First-principles data

MoF₃ (No. 182), temperature: 300 | hybrid DFT (HSE06) (remark: without scattering by spins) | lattice contribution to the thermal conductivity at 300 K, maximum over all directions (Boltzmann transport, HSE06) 15.35 W/m·K | directionally averaged lattice thermal conductivity κ_L of the isotopically pure crystal at 300 K from the HSE06 phonon BTE 10.45 W/m·K | aa component of the lattice thermal conductivity tensor at 300 K (phonon Boltzmann equation, DFT-HSE06) 7.74 W/m·K | BTE-calculated LTC along the b axis at 300 K using HSE06 7.74 W/m·K | lattice thermal cond. κ_latt ∥ c (T = 300 K, HSE06, Boltzmann eq.) 15.35 W/m·K
Sn₂Ge (No. 96), temperature: 300 | hybrid DFT (HSE06) | lattice contribution to the thermal conductivity at 300 K, maximum over all directions (Boltzmann transport, HSE06) 7.09 W/m·K | directionally averaged lattice thermal conductivity κ_L of the isotopically pure crystal at 300 K from the HSE06 phonon BTE 6.27 W/m·K | 4-phonon scattering normalised by total scattering for heat-transporting modes at 300 K (phonon Boltzmann equation, HSE06 hybrid DFT) 10.2 % | mean free path above which phonons carry half of the heat at 300 K (Boltzmann transport, HSE06) 334.6 nm | aa component of the lattice thermal conductivity tensor at 300 K (phonon Boltzmann equation, DFT-HSE06) 7.09 W/m·K | BTE-calculated LTC along the b axis at 300 K using HSE06 7.09 W/m·K
SnZrO₄ (No. 65) | hybrid DFT (HSE06) | lattice contribution to the thermal conductivity at 300 K, maximum over all directions (Boltzmann transport, HSE06) 40.31 W/m·K
BeI₂ (No. 33), temperature: 300 | hybrid DFT (HSE06) | lattice contribution to the thermal conductivity at 300 K, maximum over all directions (Boltzmann transport, HSE06) 1.32 W/m·K | directionally averaged lattice thermal conductivity κ_L of the isotopically pure crystal at 300 K from the HSE06 phonon BTE 1.08 W/m·K | 4-phonon scattering normalised by total scattering for heat-transporting modes at 300 K (phonon Boltzmann equation, HSE06 hybrid DFT) 16.0 % | mean free path above which phonons carry half of the heat at 300 K (Boltzmann transport, HSE06) 11.1 nm | aa component of the lattice thermal conductivity tensor at 300 K (phonon Boltzmann equation, DFT-HSE06) 1.12 W/m·K | BTE-calculated LTC along the b axis at 300 K using HSE06 0.80 W/m·K
TaLi₃Te₄ (No. 215), temperature: 300 | hybrid DFT (HSE06) | lattice contribution to the thermal conductivity at 300 K, maximum over all directions (Boltzmann transport, HSE06) 1.15 W/m·K | directionally averaged lattice thermal conductivity κ_L of the isotopically pure crystal at 300 K from the HSE06 phonon BTE 1.16 W/m·K | 4-phonon to total scattering rate ratio τ_4ph⁻¹/τ_tot⁻¹ for heat-carrying modes at 300 K (HSE06) 47 % | mean free path above which phonons carry half of the heat at 300 K (Boltzmann transport, HSE06) 60.1 nm | aa component of the lattice thermal conductivity tensor at 300 K (phonon Boltzmann equation, DFT-HSE06) 1.15 W/m·K | BTE-calculated LTC along the b axis at 300 K using HSE06 1.15 W/m·K
LiGeAsO₅ (No. 12), temperature: 300 | hybrid DFT (HSE06) | lattice contribution to the thermal conductivity at 300 K, maximum over all directions (Boltzmann transport, HSE06) 4.90 W/m·K | directionally averaged lattice thermal conductivity κ_L of the isotopically pure crystal at 300 K from the HSE06 phonon BTE 3.28 W/m·K | 4-phonon scattering normalised by total scattering for heat-transporting modes at 300 K (phonon Boltzmann equation, HSE06 hybrid DFT) 28.9 % | mean free path above which phonons carry half of the heat at 300 K (Boltzmann transport, HSE06) 9.3 nm | aa component of the lattice thermal conductivity tensor at 300 K (phonon Boltzmann equation, DFT-HSE06) 4.90 W/m·K | BTE-calculated LTC along the b axis at 300 K using HSE06 4.09 W/m·K
Be₂GeS₄ (No. 121), temperature: 300, grain: 20 | hybrid DFT (HSE06) | lattice contribution to the thermal conductivity at 300 K, maximum over all directions (Boltzmann transport, HSE06) 33.49 W/m·K | directionally averaged lattice thermal conductivity κ_L of the isotopically pure crystal at 300 K from the HSE06 phonon BTE 28.47 W/m·K | 4-phonon scattering normalised by total scattering for heat-transporting modes at 300 K (phonon Boltzmann equation, HSE06 hybrid DFT) 3.0 % | mean free path above which phonons carry half of the heat at 300 K (Boltzmann transport, HSE06) 144.8 nm | aa component of the lattice thermal conductivity tensor at 300 K (phonon Boltzmann equation, DFT-HSE06) 22.89 W/m·K | BTE-calculated LTC along the b axis at 300 K using HSE06 22.89 W/m·K
Mg₃Ge₂Te₆ (No. 163), temperature: 300 | hybrid DFT (HSE06) | lattice contribution to the thermal conductivity at 300 K, maximum over all directions (Boltzmann transport, HSE06) 1.45 W/m·K | directionally averaged lattice thermal conductivity κ_L of the isotopically pure crystal at 300 K from the HSE06 phonon BTE 1.24 W/m·K | 4-phonon scattering normalised by total scattering for heat-transporting modes at 300 K (phonon Boltzmann equation, HSE06 hybrid DFT) 9.5 % | mean free path above which phonons carry half of the heat at 300 K (Boltzmann transport, HSE06) 24.2 nm | aa component of the lattice thermal conductivity tensor at 300 K (phonon Boltzmann equation, DFT-HSE06) 1.45 W/m·K | BTE-calculated LTC along the b axis at 300 K using HSE06 1.45 W/m·K
Be₂Ge₃O₈ (No. 31), temperature: 300 | hybrid DFT (HSE06) | lattice contribution to the thermal conductivity at 300 K, maximum over all directions (Boltzmann transport, HSE06) 47.93 W/m·K | directionally averaged lattice thermal conductivity κ_L of the isotopically pure crystal at 300 K from the HSE06 phonon BTE 31.69 W/m·K | 4-phonon scattering normalised by total scattering for heat-transporting modes at 300 K (phonon Boltzmann equation, HSE06 hybrid DFT) 2.0 % | mean free path above which phonons carry half of the heat at 300 K (Boltzmann transport, HSE06) 73.8 nm | aa component of the lattice thermal conductivity tensor at 300 K (phonon Boltzmann equation, DFT-HSE06) 47.93 W/m·K | BTE-calculated LTC along the b axis at 300 K using HSE06 15.50 W/m·K
Tl2La4Ag4Te9 (C2/m), temperature: 300 | hybrid DFT (HSE06) | lattice contribution to the thermal conductivity at 300 K, maximum over all directions (Boltzmann transport, HSE06) 0.43 W/m·K | directionally averaged lattice thermal conductivity κ_L of the isotopically pure crystal at 300 K from the HSE06 phonon BTE 0.30 W/m·K | 4-phonon scattering normalised by total scattering for heat-transporting modes at 300 K (phonon Boltzmann equation, HSE06 hybrid DFT) 28.8 % | mean free path above which phonons carry half of the heat at 300 K (Boltzmann transport, HSE06) 1.5 nm | aa component of the lattice thermal conductivity tensor at 300 K (phonon Boltzmann equation, DFT-HSE06) 0.21 W/m·K | BTE-calculated LTC along the b axis at 300 K using HSE06 0.43 W/m·K
CdTlSbS₃ (No. 31), temperature: 300 | hybrid DFT (HSE06) | lattice contribution to the thermal conductivity at 300 K, maximum over all directions (Boltzmann transport, HSE06) 0.53 W/m·K | directionally averaged lattice thermal conductivity κ_L of the isotopically pure crystal at 300 K from the HSE06 phonon BTE 0.42 W/m·K | 4-phonon scattering normalised by total scattering for heat-transporting modes at 300 K (phonon Boltzmann equation, HSE06 hybrid DFT) 17.9 % | mean free path above which phonons carry half of the heat at 300 K (Boltzmann transport, HSE06) 16.2 nm | aa component of the lattice thermal conductivity tensor at 300 K (phonon Boltzmann equation, DFT-HSE06) 0.53 W/m·K | BTE-calculated LTC along the b axis at 300 K using HSE06 0.32 W/m·K
ZnCdSe₂ (No. 115), temperature: 300 | hybrid DFT (HSE06) | lattice contribution to the thermal conductivity at 300 K, maximum over all directions (Boltzmann transport, HSE06) 7.94 W/m·K | directionally averaged lattice thermal conductivity κ_L of the isotopically pure crystal at 300 K from the HSE06 phonon BTE 8.01 W/m·K | 4-phonon scattering normalised by total scattering for heat-transporting modes at 300 K (phonon Boltzmann equation, HSE06 hybrid DFT) 15.4 % | mean free path above which phonons carry half of the heat at 300 K (Boltzmann transport, HSE06) 134.3 nm | aa component of the lattice thermal conductivity tensor at 300 K (phonon Boltzmann equation, DFT-HSE06) 7.94 W/m·K | BTE-calculated LTC along the b axis at 300 K using HSE06 7.94 W/m·K
Hf₃ScNi₃TlTe₈ (No. 8), temperature: 300 | hybrid DFT (HSE06) | lattice contribution to the thermal conductivity at 300 K, maximum over all directions (Boltzmann transport, HSE06) 0.99 W/m·K | directionally averaged lattice thermal conductivity κ_L of the isotopically pure crystal at 300 K from the HSE06 phonon BTE 0.69 W/m·K | 4-phonon scattering normalised by total scattering for heat-transporting modes at 300 K (phonon Boltzmann equation, HSE06 hybrid DFT) 18.4 % | mean free path above which phonons carry half of the heat at 300 K (Boltzmann transport, HSE06) 11.0 nm | aa component of the lattice thermal conductivity tensor at 300 K (phonon Boltzmann equation, DFT-HSE06) 0.99 W/m·K | BTE-calculated LTC along the b axis at 300 K using HSE06 0.96 W/m·K
YBO₃ (No. 167), temperature: 300 | hybrid DFT (HSE06) | lattice contribution to the thermal conductivity at 300 K, maximum over all directions (Boltzmann transport, HSE06) 8.13 W/m·K | directionally averaged lattice thermal conductivity κ_L of the isotopically pure crystal at 300 K from the HSE06 phonon BTE 8.11 W/m·K | 4-phonon scattering normalised by total scattering for heat-transporting modes at 300 K (phonon Boltzmann equation, HSE06 hybrid DFT) 7.0 % | mean free path above which phonons carry half of the heat at 300 K (Boltzmann transport, HSE06) 22.0 nm | aa component of the lattice thermal conductivity tensor at 300 K (phonon Boltzmann equation, DFT-HSE06) 8.13 W/m·K | BTE-calculated LTC along the b axis at 300 K using HSE06 8.13 W/m·K
InAl4N5 (P21), temperature: 300, grain: 20 | hybrid DFT (HSE06) | lattice contribution to the thermal conductivity at 300 K, maximum over all directions (Boltzmann transport, HSE06) 80.47 W/m·K | directionally averaged lattice thermal conductivity κ_L of the isotopically pure crystal at 300 K from the HSE06 phonon BTE 70.55 W/m·K | 4-phonon scattering normalised by total scattering for heat-transporting modes at 300 K (phonon Boltzmann equation, HSE06 hybrid DFT) 2.0 % | mean free path above which phonons carry half of the heat at 300 K (Boltzmann transport, HSE06) 883.6 nm | aa component of the lattice thermal conductivity tensor at 300 K (phonon Boltzmann equation, DFT-HSE06) 66.52 W/m·K | BTE-calculated LTC along the b axis at 300 K using HSE06 80.47 W/m·K
ZnAl2SnN4 (P-42m), temperature: 300, grain: 20 | hybrid DFT (HSE06) | lattice contribution to the thermal conductivity at 300 K, maximum over all directions (Boltzmann transport, HSE06) 83.11 W/m·K | directionally averaged lattice thermal conductivity κ_L of the isotopically pure crystal at 300 K from the HSE06 phonon BTE 86.11 W/m·K | 4-phonon scattering normalised by total scattering for heat-transporting modes at 300 K (phonon Boltzmann equation, HSE06 hybrid DFT) 2.6 % | mean free path above which phonons carry half of the heat at 300 K (Boltzmann transport, HSE06) 272.7 nm | aa component of the lattice thermal conductivity tensor at 300 K (phonon Boltzmann equation, DFT-HSE06) 83.11 W/m·K | BTE-calculated LTC along the b axis at 300 K using HSE06 83.11 W/m·K
AlBeAsPo (No. 160), temperature: 300 | hybrid DFT (HSE06) | lattice contribution to the thermal conductivity at 300 K, maximum over all directions (Boltzmann transport, HSE06) 55.49 W/m·K | directionally averaged lattice thermal conductivity κ_L of the isotopically pure crystal at 300 K from the HSE06 phonon BTE 49.28 W/m·K | 4-phonon scattering normalised by total scattering for heat-transporting modes at 300 K (phonon Boltzmann equation, HSE06 hybrid DFT) 11.0 % | mean free path above which phonons carry half of the heat at 300 K (Boltzmann transport, HSE06) 208.6 nm | aa component of the lattice thermal conductivity tensor at 300 K (phonon Boltzmann equation, DFT-HSE06) 55.49 W/m·K | BTE-calculated LTC along the b axis at 300 K using HSE06 55.49 W/m·K
AlLiNa₄KAs₃ (No. 2), temperature: 300 | hybrid DFT (HSE06) | lattice contribution to the thermal conductivity at 300 K, maximum over all directions (Boltzmann transport, HSE06) 0.78 W/m·K | directionally averaged lattice thermal conductivity κ_L of the isotopically pure crystal at 300 K from the HSE06 phonon BTE 0.68 W/m·K | 4-phonon scattering normalised by total scattering for heat-transporting modes at 300 K (phonon Boltzmann equation, HSE06 hybrid DFT) 14.8 % | mean free path above which phonons carry half of the heat at 300 K (Boltzmann transport, HSE06) 10.5 nm | aa component of the lattice thermal conductivity tensor at 300 K (phonon Boltzmann equation, DFT-HSE06) 0.77 W/m·K | BTE-calculated LTC along the b axis at 300 K using HSE06 0.68 W/m·K
Sm₂GeO₅ (No. 15) | hybrid DFT (HSE06) | lattice contribution to the thermal conductivity at 300 K, maximum over all directions (Boltzmann transport, HSE06) 2.79 W/m·K
Al₆Ni₅O₁₄ (No. 12), temperature: 300 | hybrid DFT (HSE06) (remark: without scattering by spins) | lattice contribution to the thermal conductivity at 300 K, maximum over all directions (Boltzmann transport, HSE06) 19.51 W/m·K | directionally averaged lattice thermal conductivity κ_L of the isotopically pure crystal at 300 K from the HSE06 phonon BTE 13.96 W/m·K | aa component of the lattice thermal conductivity tensor at 300 K (phonon Boltzmann equation, DFT-HSE06) 12.47 W/m·K | BTE-calculated LTC along the b axis at 300 K using HSE06 19.51 W/m·K | lattice thermal cond. κ_latt ∥ c (T = 300 K, HSE06, Boltzmann eq.) 8.98 W/m·K
BiMnTiO5 (Pbam), temperature: 300 | hybrid DFT (HSE06) (remark: without scattering by spins) | lattice contribution to the thermal conductivity at 300 K, maximum over all directions (Boltzmann transport, HSE06) 2.76 W/m·K | directionally averaged lattice thermal conductivity κ_L of the isotopically pure crystal at 300 K from the HSE06 phonon BTE 2.19 W/m·K | aa component of the lattice thermal conductivity tensor at 300 K (phonon Boltzmann equation, DFT-HSE06) 1.76 W/m·K | BTE-calculated LTC along the b axis at 300 K using HSE06 2.00 W/m·K | lattice thermal cond. κ_latt ∥ c (T = 300 K, HSE06, Boltzmann eq.) 2.76 W/m·K
Mg₂SeS (No. 33) | hybrid DFT (HSE06) | lattice contribution to the thermal conductivity at 300 K, maximum over all directions (Boltzmann transport, HSE06) 11.46 W/m·K
CrHfSbO6 (P-31c), temperature: 300 | hybrid DFT (HSE06) (remark: without scattering by spins) | lattice contribution to the thermal conductivity at 300 K, maximum over all directions (Boltzmann transport, HSE06) 20.10 W/m·K | directionally averaged lattice thermal conductivity κ_L of the isotopically pure crystal at 300 K from the HSE06 phonon BTE 20.21 W/m·K | aa component of the lattice thermal conductivity tensor at 300 K (phonon Boltzmann equation, DFT-HSE06) 20.10 W/m·K | BTE-calculated LTC along the b axis at 300 K using HSE06 20.10 W/m·K | lattice thermal cond. κ_latt ∥ c (T = 300 K, HSE06, Boltzmann eq.) 19.95 W/m·K
B₂O₃-II, temperature: 300 | hybrid DFT (HSE06) | lattice contribution to the thermal conductivity at 300 K, maximum over all directions (Boltzmann transport, HSE06) 127.38 W/m·K | directionally averaged lattice thermal conductivity κ_L of the isotopically pure crystal at 300 K from the HSE06 phonon BTE 123.67 W/m·K | 4-phonon scattering normalised by total scattering for heat-transporting modes at 300 K (phonon Boltzmann equation, HSE06 hybrid DFT) 2.3 % | mean free path above which phonons carry half of the heat at 300 K (Boltzmann transport, HSE06) 182.5 nm | aa component of the lattice thermal conductivity tensor at 300 K (phonon Boltzmann equation, DFT-HSE06) 127.38 W/m·K | BTE-calculated LTC along the b axis at 300 K using HSE06 108.63 W/m·K [expt.: B2O3 (amorphous): thermal conductivity = 0.58 W/(m K) (300 K)]
PdCuO₂ (No. 98), temperature: 300 | hybrid DFT (HSE06) (remark: without scattering by spins) | lattice contribution to the thermal conductivity at 300 K, maximum over all directions (Boltzmann transport, HSE06) 77.29 W/m·K | directionally averaged lattice thermal conductivity κ_L of the isotopically pure crystal at 300 K from the HSE06 phonon BTE 80.84 W/m·K | aa component of the lattice thermal conductivity tensor at 300 K (phonon Boltzmann equation, DFT-HSE06) 77.29 W/m·K | BTE-calculated LTC along the b axis at 300 K using HSE06 77.29 W/m·K | lattice thermal cond. κ_latt ∥ c (T = 300 K, HSE06, Boltzmann eq.) 72.51 W/m·K
P₂S₃ (No. 13), temperature: 300 | HSE06+D3 | lattice contribution to the thermal conductivity at 300 K, maximum over all directions (Boltzmann transport, HSE06) 8.06 W/m·K | directionally averaged lattice thermal conductivity κ_L of the isotopically pure crystal at 300 K from the HSE06 phonon BTE 4.31 W/m·K | 4-phonon scattering normalised by total scattering for heat-transporting modes at 300 K (phonon Boltzmann equation, HSE06 hybrid DFT) 7.0 % | mean free path above which phonons carry half of the heat at 300 K (Boltzmann transport, HSE06) 16.1 nm | aa component of the lattice thermal conductivity tensor at 300 K (phonon Boltzmann equation, DFT-HSE06) 8.06 W/m·K | BTE-calculated LTC along the b axis at 300 K using HSE06 3.93 W/m·K
zinc-blende ZnS, temperature: 300 | hybrid DFT (HSE06) | lattice contribution to the thermal conductivity at 300 K, maximum over all directions (Boltzmann transport, HSE06) 35.37 W/m·K | directionally averaged lattice thermal conductivity κ_L of the isotopically pure crystal at 300 K from the HSE06 phonon BTE 39.47 W/m·K | 4-phonon scattering normalised by total scattering for heat-transporting modes at 300 K (phonon Boltzmann equation, HSE06 hybrid DFT) 17.6 % | mean free path above which phonons carry half of the heat at 300 K (Boltzmann transport, HSE06) 305.2 nm | aa component of the lattice thermal conductivity tensor at 300 K (phonon Boltzmann equation, DFT-HSE06) 35.37 W/m·K | BTE-calculated LTC along the b axis at 300 K using HSE06 35.37 W/m·K [expt.: thermal conductivity = 27 W/(m K) (300 K)]
AlRu₂P (No. 4), temperature: 300 | hybrid DFT (HSE06) | lattice contribution to the thermal conductivity at 300 K, maximum over all directions (Boltzmann transport, HSE06) 16.12 W/m·K | directionally averaged lattice thermal conductivity κ_L of the isotopically pure crystal at 300 K from the HSE06 phonon BTE 15.68 W/m·K | 4-phonon scattering normalised by total scattering for heat-transporting modes at 300 K (phonon Boltzmann equation, HSE06 hybrid DFT) 2.3 % | mean free path above which phonons carry half of the heat at 300 K (Boltzmann transport, HSE06) 80.0 nm | aa component of the lattice thermal conductivity tensor at 300 K (phonon Boltzmann equation, DFT-HSE06) 15.62 W/m·K | BTE-calculated LTC along the b axis at 300 K using HSE06 16.12 W/m·K
Ga₃InN₄ (No. 8) | hybrid DFT (HSE06) | lattice contribution to the thermal conductivity at 300 K, maximum over all directions (Boltzmann transport, HSE06) 99.20 W/m·K
NiGe₂O₅ (No. 146), temperature: 300 | hybrid DFT (HSE06) (remark: without scattering by spins) | lattice contribution to the thermal conductivity at 300 K, maximum over all directions (Boltzmann transport, HSE06) 9.20 W/m·K | directionally averaged lattice thermal conductivity κ_L of the isotopically pure crystal at 300 K from the HSE06 phonon BTE 7.88 W/m·K | aa component of the lattice thermal conductivity tensor at 300 K (phonon Boltzmann equation, DFT-HSE06) 9.20 W/m·K | BTE-calculated LTC along the b axis at 300 K using HSE06 9.20 W/m·K | lattice thermal cond. κ_latt ∥ c (T = 300 K, HSE06, Boltzmann eq.) 5.02 W/m·K
ilmenite SnZnO₃ | hybrid DFT (HSE06) | lattice contribution to the thermal conductivity at 300 K, maximum over all directions (Boltzmann transport, HSE06) 7.26 W/m·K
ThBiLa₃O₄Te (No. 129), temperature: 300 | hybrid DFT (HSE06) | lattice contribution to the thermal conductivity at 300 K, maximum over all directions (Boltzmann transport, HSE06) 7.39 W/m·K | directionally averaged lattice thermal conductivity κ_L of the isotopically pure crystal at 300 K from the HSE06 phonon BTE 5.61 W/m·K | 4-phonon scattering normalised by total scattering for heat-transporting modes at 300 K (phonon Boltzmann equation, HSE06 hybrid DFT) 8.6 % | mean free path above which phonons carry half of the heat at 300 K (Boltzmann transport, HSE06) 19.3 nm | aa component of the lattice thermal conductivity tensor at 300 K (phonon Boltzmann equation, DFT-HSE06) 7.39 W/m·K | BTE-calculated LTC along the b axis at 300 K using HSE06 7.39 W/m·K